{"formula": "TaMnPt2", "sg": "I4/mmm", "case": "(100) surface, 3.9 Å film", "xc": "BEEF-vdW", "spin polarization around the Fermi energy [%]": -11.66, "maximum atom-resolved spin moment [μB]": 3.932}
{"formula": "Ti2HfMoC4", "sg": "C2/m", "xc": "r2SCAN", "volume [Å3/atom]": 10.7}
{"formula": "diamond cubic Sn", "case": "Li_Sn center, site fraction 1/32", "xc": "HSE06", "remark": "doubtful: it includes the strain energy of another functional's geometry", "substitutional energy [eV]": 1.71}
{"formula": "(010) monoclinic Ag2GeS3 surface", "sg": "Cc", "case": "6.0 Å thick film", "xc": "HSEsol", "ionization potential [eV]": 6.47}
{"formula": "(100) tetragonal YGeS surface", "sg": "I4/mmm", "case": "3.7 Å thick film", "xc": "r2SCAN", "mean nearest-neighbour distance [Å]": 2.528, "film thickness t from the outermost nuclear positions [Å]": 3.224, "minimum interatomic distance [Å]": 2.391}
{"formula": "tetragonal CuBO2", "sg": "I-42d", "xc": "r2SCAN+D3(BJ)-ATM", "ΔE_f [eV atom⁻¹]": -1.61}
{"formula": "tetragonal TaPt", "sg": "P4/nmm", "xc": "MACE-MPA-0 (machine-learned potential)", "volume [Å3/atom]": 16.7}
{"formula": "orthorhombic AgC4N3", "sg": "Ima2", "xc": "rVV10", "calculated largest spacing between adjacent energy levels near the Fermi level [eV]": 3.282, "calculated highest occupied to lowest unoccupied eigenvalue gap [eV]": 3.282}
{"formula": "monoclinic In2Ga2SnO8", "sg": "C2/m", "case": "Sn_Ga[0] center, vs. pure elements, 39 atoms/cell", "xc": "PBEsol", "E_f [eV]": 1.20}
{"formula": "tetragonal BaPdRhGe2", "sg": "I-4m2", "case": "Vac_Rh[0] center, 25-atom supercell", "xc": "r2SCAN", "average outward displacement of the defect's nearest neighbors [Å]": -0.243, "largest atomic shift in the host crystal [Å]": 0.264}
{"formula": "LaTl2BiSe4", "sg": "P2/m", "xc": "SOGGA11", "ΔE_f [eV atom⁻¹]": -0.85}
{"formula": "(110) cubic RuPdGa2 surface", "sg": "Fm-3m", "case": "4.3 Å thick film", "xc": "HSEsol", "work function [eV]": 4.72}
{"formula": "(101) tetragonal HfTaGe surface", "sg": "P4/nmm", "case": "10.2 Å thick film", "xc": "HISS+SOC", "density of electronic states g(E) within roughly 0.2 eV on either side of the Fermi level [states/eV per atom]": 0.591}
{"formula": "(11-20) rhombohedral Sc4C2F surface", "sg": "R-3m", "case": "8.2 Å thick film", "xc": "PBEsol", "mean nearest-neighbour distance [Å]": 2.172, "film thickness t from the outermost nuclear positions [Å]": 6.738, "minimum interatomic distance [Å]": 2.117}
{"formula": "orthorhombic Fe5B2", "sg": "Cmmm", "xc": "SevenNet-0 (machine-learned potential)", "min. optical phonon freq. at Γ (imag. as negative) [1/cm]": 127.9}
{"formula": "hexagonal TiIrGe", "sg": "P-6m2", "xc": "MACE-MPA-0 (machine-learned potential)", "volume [Å3/atom]": 15.1}
{"formula": "C15 ZrCo2", "sg": "Fd-3m", "case": "Vac_Zr[0] center, 24-atom supercell", "xc": "r2SCAN", "average outward displacement of the defect's nearest neighbors [Å]": -0.059, "largest atomic shift in the host crystal [Å]": 0.466}
{"formula": "cubic Ti3In", "sg": "Pm-3n", "case": "Vac_Ti[0] center, 32-atom supercell", "xc": "HSE03", "density of electronic states g(E) within roughly 0.4 eV on either side of the Fermi level [states/eV per atom]": 1.006}
{"formula": "K2NaMnCl6", "sg": "I4/m", "case": "neutral Cl interstitial, 30-atom cell, from the pure elements", "xc": "r2SCAN", "E_f [eV]": 1.25}
{"formula": "AgSbS2", "sg": "P2/c", "case": "(100) surface, 9.8 Å film", "lab value": "bulk AgSbS2 (miargyrite, monoclinic, Cc): band gap 1.72 eV (powder, diffuse reflectance spectroscopy)", "xc": "LDA", "calculated E_g (direct) [eV]": 0.965}
{"formula": "LiRaFeF6", "sg": "P312", "case": "(11-20) surface, 8.0 Å film", "xc": "r2SCAN+rVV10", "remark": "doubtful: it includes the strain energy of another functional's geometry", "surface energy [J/m²]": 0.66}
{"formula": "tetragonal Ti2TaCo3", "sg": "P4/mmm", "xc": "PBEsol", "density of electronic states g(E) within roughly 0.4 eV on either side of the Fermi level [states/eV per atom]": 1.016}
{"formula": "(010) orthorhombic SrMgSn surface", "sg": "Pnma", "case": "4.9 Å thick film", "xc": "r2SCAN", "surface energy [J/m²]": 0.78}
{"formula": "rhombohedral In3Al5P8", "sg": "R3m", "case": "Ti_Al center (site 4 of 5), site fraction 1/20", "xc": "GAM", "remark": "doubtful: it includes the strain energy of another functional's geometry", "substitutional energy [eV]": 0.40}
{"formula": "(11-20) hexagonal KVSe2 surface", "sg": "P63/mmc", "case": "3.5 Å thick film", "xc": "PBEsol", "net magnetization [μB/atom]": 0.50}
{"formula": "GaAl5P2As4", "sg": "P3m1", "case": "neutral Al-on-P antisite (next to 4 Al), 48-atom cell, from the pure elements", "xc": "PBEsol+D3", "remark": "doubtful: it includes the strain energy of another functional's geometry", "E_f [eV]": 3.80}
{"formula": "hexagonal Nb3S4", "sg": "P63/m", "xc": "LAK", "remark": "doubtful: it includes the strain energy of another functional's geometry", "ΔE_f [eV atom⁻¹]": -1.23}
{"formula": "tetragonal Cd2SnGeAs4", "sg": "I-42m", "xc": "r2SCAN+D3(BJ)-ATM", "density of electronic states g(E) within roughly 0.2 eV on either side of the Fermi level [states/eV per atom]": 0.065}
{"formula": "BaPd2Au4", "sg": "I4/mmm", "case": "(100) surface, 10.5 Å film", "xc": "PBEsol", "density of electronic states g(E) within roughly 0.2 eV on either side of the Fermi level [states/eV per atom]": 0.401}
{"formula": "trigonal Sn2GeSeTe2", "sg": "P3m1", "case": "Vac_Se[0] center (next to 3 Ge and 3 Sn), vs. pure elements, 48 atoms/cell", "xc": "r2SCAN", "E_f [eV]": 2.59}
{"formula": "(100) tetragonal Ti3Al surface", "sg": "I4/mmm", "case": "5.9 Å thick film", "xc": "LDA", "density of electronic states g(E) within roughly 0.2 eV on either side of the Fermi level [states/eV per atom]": 1.553}
{"formula": "chalcopyrite MgSiAs2", "case": "Au_Si center, 6.25% Au doping", "xc": "HLE17", "remark": "doubtful: the moment doesn't fit the electron count, so bands are partly filled on this k-mesh", "net μ_spin per cell [μB]": 2.019, "maximum atom-resolved spin moment [μB]": 0.223}